Calculated properties

According to Boltzmann equation in r2SCAN, Y2MoO6 (P2/c) (temperature: 300) has an average κL (r2SCAN, 300 K) of 3.87 W/mK, a minimum over directions of the lattice thermal conductivity κl at 300 K from r2SCAN Boltzmann transport of 3.22 W/mK, a κL,max/κL,min at 300 K (r2SCAN, BTE) of 1.48, a r2SCAN BTE mode-averaged phonon linewidth normalized by frequency at 300 K of 2.37 % and a relative coherence contribution to the lattice thermal conductivity at 300 K (BTE, r2SCAN) of 16.60 %.
At the Boltzmann equation in r2SCAN level, BaMg2F6 (Pnma) (temperature: 300) shows an average κL (r2SCAN, 300 K) of 2.77 W/mK, a minimum over directions of the lattice thermal conductivity κl at 300 K from r2SCAN Boltzmann transport of 2.22 W/mK, a κL,max/κL,min at 300 K (r2SCAN, BTE) of 1.61, a r2SCAN BTE mode-averaged phonon linewidth normalized by frequency at 300 K of 3.25 % and a relative coherence contribution to the lattice thermal conductivity at 300 K (BTE, r2SCAN) of 23.72 %.
According to Boltzmann equation in r2SCAN, rhombohedral SmNaTe2 (R-3m, rhombohedral) (temperature: 300) has an average κL (r2SCAN, 300 K) of 1.89 W/mK, a minimum over directions of the lattice thermal conductivity κl at 300 K from r2SCAN Boltzmann transport of 0.97 W/mK, a κL,max/κL,min at 300 K (r2SCAN, BTE) of 2.41, a r2SCAN BTE mode-averaged phonon linewidth normalized by frequency at 300 K of 3.00 % and a relative coherence contribution to the lattice thermal conductivity at 300 K (BTE, r2SCAN) of 4.00 %.
At the Boltzmann equation in r2SCAN level, tetragonal C5N4 (I-4, tetragonal) (temperature: 300) shows an average κL (r2SCAN, 300 K) of 462.78 W/mK, a minimum over directions of the lattice thermal conductivity κl at 300 K from r2SCAN Boltzmann transport of 460.31 W/mK, a κL,max/κL,min at 300 K (r2SCAN, BTE) of 1.02, a r2SCAN BTE mode-averaged phonon linewidth normalized by frequency at 300 K of 0.10 % and a relative coherence contribution to the lattice thermal conductivity at 300 K (BTE, r2SCAN) of 0.00 %.
At the Boltzmann equation in r2SCAN level, tetragonal Sc2SiTe (I41/amd, tetragonal) (temperature: 300) (remark: without scattering by electrons; metallic, and in good metals electrons carry most of the heat; the lattice part leaves out scattering by electrons, so may be too high) shows an average κL (r2SCAN, 300 K) of 10.7 W/mK, a minimum over directions of the lattice thermal conductivity κl at 300 K from r2SCAN Boltzmann transport of 7.29 W/mK and a κL,max/κL,min at 300 K (r2SCAN, BTE) of 1.71.
At the Boltzmann equation in r2SCAN level, tetragonal InZnAgTe3 (I-42d, tetragonal) (temperature: 300) shows an average κL (r2SCAN, 300 K) of 2.2 W/mK, a minimum over directions of the lattice thermal conductivity κl at 300 K from r2SCAN Boltzmann transport of 1.94 W/mK, a κL,max/κL,min at 300 K (r2SCAN, BTE) of 1.23, a r2SCAN BTE mode-averaged phonon linewidth normalized by frequency at 300 K of 2.52 % and a relative coherence contribution to the lattice thermal conductivity at 300 K (BTE, r2SCAN) of 6.29 %.
At the Boltzmann equation in r2SCAN level, Zn3In2Te6 (C2) (temperature: 300) shows an average κL (r2SCAN, 300 K) of 3.85 W/mK, a minimum over directions of the lattice thermal conductivity κl at 300 K from r2SCAN Boltzmann transport of 3.75 W/mK, a κL,max/κL,min at 300 K (r2SCAN, BTE) of 1.08, a r2SCAN BTE mode-averaged phonon linewidth normalized by frequency at 300 K of 1.14 % and a relative coherence contribution to the lattice thermal conductivity at 300 K (BTE, r2SCAN) of 1.71 %.
At the Boltzmann equation in r2SCAN level, cubic gallium monoarsenide (temperature: 300) shows an average κL (r2SCAN, 300 K) of 44.3 W/mK, a minimum over directions of the lattice thermal conductivity κl at 300 K from r2SCAN Boltzmann transport of 44.30 W/mK, a κL,max/κL,min at 300 K (r2SCAN, BTE) of 1.00, a r2SCAN BTE mode-averaged phonon linewidth normalized by frequency at 300 K of 0.47 % and a relative coherence contribution to the lattice thermal conductivity at 300 K (BTE, r2SCAN) of 0.29 %. Experimentally, it has a thermal conductivity of 45 W/(m K) (300 K).
At the Boltzmann equation in r2SCAN level, La2Pt2O7 (Fd-3m) (temperature: 300) shows an average κL (r2SCAN, 300 K) of 12.4 W/mK, a minimum over directions of the lattice thermal conductivity κl at 300 K from r2SCAN Boltzmann transport of 12.40 W/mK, a κL,max/κL,min at 300 K (r2SCAN, BTE) of 1.00, a r2SCAN average phonon linewidth-to-frequency ratio at 300 K of 1.6 % and a relative coherence contribution to the lattice thermal conductivity at 300 K (BTE, r2SCAN) of 3.47 %.
According to Boltzmann equation in r2SCAN, orthorhombic Be2MgTe3 (Cmc21, orthorhombic) (temperature: 300) has an average κL (r2SCAN, 300 K) of 16.93 W/mK, a minimum over directions of the lattice thermal conductivity κl at 300 K from r2SCAN Boltzmann transport of 15.33 W/mK, a κL,max/κL,min at 300 K (r2SCAN, BTE) of 1.20, a r2SCAN average phonon linewidth-to-frequency ratio at 300 K of 0.6 % and a relative coherence contribution to the lattice thermal conductivity at 300 K (BTE, r2SCAN) of 0.46 %.
At the Boltzmann equation in r2SCAN level, cubic cadmium(II) telluride (temperature: 300) shows an average κL (r2SCAN, 300 K) of 6.04 W/mK, a minimum over directions of the lattice thermal conductivity κl at 300 K from r2SCAN Boltzmann transport of 6.04 W/mK, a κL,max/κL,min at 300 K (r2SCAN, BTE) of 1.00, a r2SCAN average phonon linewidth-to-frequency ratio at 300 K of 2.7 % and a relative coherence contribution to the lattice thermal conductivity at 300 K (BTE, r2SCAN) of 1.84 %. Measurements on it find a thermal conductivity of 6.28 W/(m K) (lattice part).
At the Boltzmann equation in r2SCAN level, tetragonal strontium selenate (I41/a, tetragonal) (temperature: 300) shows an average κL (r2SCAN, 300 K) of 3.52 W/mK, a minimum over directions of the lattice thermal conductivity κl at 300 K from r2SCAN Boltzmann transport of 2.80 W/mK, a κL,max/κL,min at 300 K (r2SCAN, BTE) of 1.39, a r2SCAN BTE mode-averaged phonon linewidth normalized by frequency at 300 K of 1.80 % and a relative coherence contribution to the lattice thermal conductivity at 300 K (BTE, r2SCAN) of 7.59 %.
According to Boltzmann equation in r2SCAN, monoclinic Fe2Ca2N3 (C2/m, monoclinic) (remark: without scattering by spins) has an average κL (r2SCAN, 300 K) of 7.84 W/mK.
At the Boltzmann equation in r2SCAN+rVV10 level, monoclinic La2I3Cl3 (Cm, monoclinic) (temperature: 300) (remark: relaxed again to an a axis 12% shorter than its try's) shows an average κL (r2SCAN, 300 K) of 0.76 W/mK, a minimum over directions of the lattice thermal conductivity κl at 300 K from r2SCAN Boltzmann transport of 0.43 W/mK, a κL,max/κL,min at 300 K (r2SCAN, BTE) of 2.95, a r2SCAN BTE mode-averaged phonon linewidth normalized by frequency at 300 K of 4.10 % and a relative coherence contribution to the lattice thermal conductivity at 300 K (BTE, r2SCAN) of 16.00 %.
At the Boltzmann equation in r2SCAN level, trigonal AlInN2 (P3m1, trigonal) (temperature: 300) shows an average κL (r2SCAN, 300 K) of 89.0 W/mK, a minimum over directions of the lattice thermal conductivity κl at 300 K from r2SCAN Boltzmann transport of 70.35 W/mK, a κL,max/κL,min at 300 K (r2SCAN, BTE) of 1.40, a r2SCAN BTE mode-averaged phonon linewidth normalized by frequency at 300 K of 0.36 % and a relative coherence contribution to the lattice thermal conductivity at 300 K (BTE, r2SCAN) of 0.04 %.
According to Boltzmann equation in r2SCAN, ZnCo2O4 (Fd-3m) (temperature: 300) has an average κL (r2SCAN, 300 K) of 57.78 W/mK, a minimum over directions of the lattice thermal conductivity κl at 300 K from r2SCAN Boltzmann transport of 57.78 W/mK, a κL,max/κL,min at 300 K (r2SCAN, BTE) of 1.00, a r2SCAN BTE mode-averaged phonon linewidth normalized by frequency at 300 K of 0.32 % and a relative coherence contribution to the lattice thermal conductivity at 300 K (BTE, r2SCAN) of 1.17 %.